First-principles data

CaSnSeO6 [P312] by SevenNet-l3i5 (machine-learned potential) (remark: without LO-TO splitting) -> highest zone-center phonon 642 cm⁻¹
tetragonal LiMgSr2 [#99] by r2SCAN+SOC -> formation energy 0.00 eV per atom
tetragonal SiO2 [#87] by PBEsol -> calculated smallest direct gap 6.274 eV; vs experiment: SiO2 (P42/mnm): optical gap = 8.75 eV (single crystal, 290 K, optical absorption threshold)
hexagonal In2Ni3Ge [#191] by OFR2 -> formation energy -0.20 eV per atom
cubic RhLaTe [#216] by PBEsol (remark: doubtful) -> static dielectric constant 23.3
orthorhombic NbTi3C2N2 [#25] by PBEsol+SOC -> density of states within about 0.2 eV of the Fermi level 0.682 states/eV per atom, largest spin moment on one atom 0.269 μB, largest orbital moment on one atom, in size 0.002 μB
tetragonal AlMg3Pd4 [#139] by PBEsol (remark: without LO-TO splitting) -> highest zone-center phonon 316 cm⁻¹
rhombohedral Cd2STe [#166], at 2 GPa by HSE06 -> calculated band gap 0.00 eV
rhombohedral SiGe [#166], -1.5% (0001) biaxial strain by Tersoff (force field) -> volume 20.8 Å³ per atom
tetragonal SnSc2Mg [#123] by PET-OMAD-S (machine-learned potential) (remark: without LO-TO splitting) -> highest zone-center phonon 261 cm⁻¹
orthorhombic PbSn2SiO8 [#35] by PET-OMAD-S (machine-learned potential) -> bulk modulus 190 GPa
Zr2TiS3Se3 [P3m1] by r2SCAN+rVV10 -> hole mass (harmonic mean over directions) 0.228 m_e, shear modulus (Hill average) 25.16 GPa, Young's modulus (Hill average) 61.46 GPa, elastic constant C11 130.8 GPa, elastic constant C12 28.53 GPa
rhombohedral ZnCd3S3Se [#160] by DD-RSH-CAM -> calculated band gap 2.62 eV
orthorhombic Ba4PCl5 [#71] by vdW-DF-C09 -> volume 34.3 Å³ per atom
cubic Cu3Te [#221] by PBEsol -> density of states within about 0.2 eV of the Fermi level 0.208 states/eV per atom, mean Fermi velocity 9.521 10⁵ m/s, Drude plasma energy (mean over directions) 6.462 eV, resistivity times mean free path, ρλ (mean over directions) 13.16 10⁻¹⁶ Ω m²
tetragonal Ni4Mo [#87], -1.5% (001) biaxial strain by HSE06 -> calculated band gap 0.00 eV; vs experiment: unstrained Ni4Mo (I4/m): band gap = 0 eV (metallic, no gap)
cubic Zn4MoZr [#216], +1% (111) biaxial strain by PET-OMat-S (machine-learned potential) -> lowest optical phonon at the zone centre (negative if imaginary) 77.90 cm⁻¹
trigonal YLi3As2 [#164] by r2SCAN -> volume 17.4 Å³ per atom
tetragonal In3BP4 [#115] by PBEsol -> elastic Debye temperature 336.9 K
L10 NiFe [P4/mmm] by HSE06 (remark: doubtful: it relaxed to a cell whose proportions differ from the given one's by over 8%) -> volume 11.9 Å³ per atom; vs experiment: volume = 11.49 Å³/atom (diffraction)
orthorhombic GaFeRhCo [#47] by MACE-MPA-0 (machine-learned potential) -> highest zone-centre vibration of the computed cell 277.3 cm⁻¹, energy of mixing from Co2FeGa and Rh2FeGa in the P4/mmm structure 26.89 meV/atom
trigonal Be2LiNaSb2 [#164], +3.6% uniaxial deformation along [11-20], cell otherwise fixed by HSE06 (remark: without LO-TO splitting) -> highest zone-center phonon 484 cm⁻¹
rhombohedral Al3InBP5 [#160] by HSE12 -> calculated band gap 1.31 eV
monoclinic Mg2Ge2P3Sb [#5] by PBEsol+D3 -> electron effective mass 0.16 electron masses
Cd2Mg3S2Te3 [R3m] by r2SCAN -> electron effective mass 0.25 electron masses
InGaAlSbP4 [Pm] by LAK (remark: doubtful: it includes the strain energy of another functional's geometry) -> formation energy -0.23 eV per atom
rhombohedral SrBaF2 [#166] by LDA (remark: without LO-TO splitting) -> highest zone-center phonon 306 cm⁻¹
rhombohedral Sn2PbSrO6 [#146], uniaxially strained by -1.6% along [0001] by PBEsol -> lowest optical phonon at the zone centre (negative if imaginary) 90.68 cm⁻¹, mean electronic relative permittivity 4.828, long-wavelength refractive index (mean over directions) 2.197, birefringence (extraordinary less ordinary index) -0.013
orthorhombic SnCa2O4 [#55] by AM05 -> volume 13.2 Å³ per atom; vs experiment: volume = 13.02 Å³/atom (diffraction)
CoPdAgIn [Pmmm], +3% shear strain between [001] and [010] by r2SCAN -> lowest optical phonon at the zone centre (negative if imaginary) 92.75 cm⁻¹
rhombohedral CuNO3 [#167] by r2SCAN -> hole mass (harmonic mean over directions) 2.107 m_e
orthorhombic IrPtGe2 [#26] by PBEsol -> bulk modulus 184 GPa